Calculated properties

r2SCANh gives spinel CdO4Rh2 a ΔEf of -1.11 eV atom⁻¹.
r2SCAN+rVV10 gives Pd5HgZn2 (I4/mmm) a magnetization M of 0.00 μB per atom.
DFT-r2SCAN predicts that Ca2O4Ti (#91) has an aa component of the lattice thermal conductivity tensor at 300 K (BTE with r2SCAN force constants) of 5.41 W/m·K, a r2SCAN lattice thermal conductivity κL in the b direction at 300 K from the phonon Boltzmann equation of 5.41 W/m·K, a c-axis lattice thermal conductivity at 300 K from the Boltzmann transport equation with r2SCAN of 5.59 W/m·K, a r2SCAN BTE mean free path Λ50 at 50% thermal conductivity accumulation at 300 K of 43.5 nm, a κL (avg., isotopically pure, 300 K, r2SCAN-BTE) of 5.50 W/m·K and a four-phonon (4ph) share of scattering among the phonons responsible for heat transport at 300 K from the Peierls–Boltzmann equation in r2SCAN of 4.2 %.
r2SCAN+rVV10 predicts that LiLuSTe (#156) has a phonon thermal conductivity κph in the direction where it is highest, from the Boltzmann equation with r2SCAN at 300 K of 12.44 W/m·K.
DFT-r2SCAN gives Ba4Bi4In (#218) a shear elastic modulus of 12 GPa and an elastic modulus of 32 GPa.
DFT-r2SCAN predicts that As3LaZn3(100) (#62) has a surface formation energy of 0.48 J/m^2.
r2SCAN+U predicts that NiMnIn2O6 (P21/c) (remark: without LO-TO splitting) has an ω_max(Γ) of 643 cm-1.
Measurements on NiO6Sr2W (I4/m) find a highest zone-centre phonon of 850 cm⁻¹ (powder, Raman). DFT-HSE06 gives tetragonal NiO6Sr2W a maximum phonon frequency ω_max at Γ (HSE06, no NAC) of 872 cm-1, a maximum IR mode intensity calculated with HSE06 of 2789 km/mol per formula unit, a volume-normalized sum of all IR mode intensities calculated with HSE06 of 82.93 km/mol per Å³ and a HSE06 intensity of the strongest IR band as a share of the total IR intensity of 27 %.
DFT-r2SCAN predicts that B2Er2Na2O10Te(011) (#14) has a surface formation energy of 0.99 J/m^2.
DFT-r2SCAN gives NO3Zr8(111) (#10) a surface formation energy of 2.02 J/m^2.
DFT-HSE06 predicts that GeO5Sr3 (#108) has a theoretical bandgap of 4.47 eV.
DFT-HSE06 gives stannite Cu2SiTe4Zn (#121) a HSE06 conduction-band complexity factor of 1.9, a me* (HSE06, lightest direction) of 0.24 mₑ, a me* (HSE06, heaviest direction) of 0.28 mₑ, a minimum same-k energy spacing from the lowest conduction band to the next near the conduction band minimum in HSE06 of 0.76 eV, an assured Fermi surface complexity factor for electrons from HSE06 of 1.9 and an assured DOS mass md* for electrons from HSE06 of 0.38 mₑ.
DFT-HSE06 gives Cd3STe2 (#156) a theoretical minimum direct band gap of 0.98 eV.
DFT-r2SCAN gives F5Sr2 (#72) a cell volume per atom of 14.0 Å³ per atom.
r2SCAN+rVV10 predicts that the (331) surface of Sc2OsZn (Fm-3m) has a surface formation energy of 1.93 J/m^2.
G0W0 from r2SCAN predicts that Ba5GeBr5 (C2/m) has a G0W0/r2SCAN relative band narrowing at EF of -3 %, a G0W0 occupied bandwidth (r2SCAN starting point) of 0.43 eV and a Z(EF) from r2SCAN-based G0W0 of 0.595.
As measured, Si2Ta (P6222) has a work function of 4.71 eV (298 K). DFT-r2SCAN predicts that hexagonal Si2Ta(10-12) has a work function Φ of 4.87 eV.
DFT-r2SCAN gives Li4O5Re (#87) a polarization contrast in reflectance at 633 nm of 16 points, an average interband ε2 from 800 to 2500 nm of 0.9, a spectrally averaged (700–1350 nm) volume-normalised absorption of a small nanosphere in water of 14.1 μm² per μm³ and a spectrally averaged (400–700 nm) volume-normalised absorption of a small nanosphere in water of 1.1 μm² per μm³.
r2SCAN+rVV10 gives the (001) surface of Rb2Cd2Si2O7 (C2/c) (remark: perhaps lowered by a distortion) a surface formation energy of 0.61 J/m^2.
r2SCAN+U predicts that warwickite-type BFeMgO4(210) has a surface formation energy of 0.87 J/m^2.
anisotropic Eliashberg theory in PBEsol gives LaRuSi3 (I4mm) a Tc obtained by solving the anisotropic Eliashberg equations of 0.5 K.
DFT-HSE06 predicts that ClMoO4Tb (#12) (remark: 4f levels left out) has a theoretical bandgap of 3.98 eV.
Experiment gives Cr2CuO4 (I41/amd) an ordered moment of 2.61 μB (for Cr, the total of its ferrimagnetic and antiferromagnetic components, at 2 K, by neutron diffraction, on a powder) and a saturation moment per atom of 0.071 μB (tetragonal spinel (c/a < 1), approximate). DFT-HSE06 gives tetragonal spinel Cr2CuO4 a maximum local magnetic moment of 2.43 Bohr magnetons, a saturation magnetic polarisation Js of 0.00 T and a FM stabilisation energy against the most favourable competing order of -11 meV per magnetic atom.
DFT-r2SCAN predicts that AlCdCuTe3 (#20) (temperature: 300) has a c-axis lattice thermal conductivity at 300 K from the Boltzmann transport equation with r2SCAN of 5.00 W/m·K.